Experiment gives CuSeO3 (P-1) a volume of 13.20 Å³/atom (diffraction). r²SCAN predicts that CuSeO3 (copper selenite) in P-1, No. 2 has an atomic volume of 14 Å³/atom.

r²SCAN gives the (310) surface plane of Tl2HgSnS4 in I-42m, No. 121 (remark: perhaps lowered by a distortion) a surface formation energy of 0.2 J m⁻².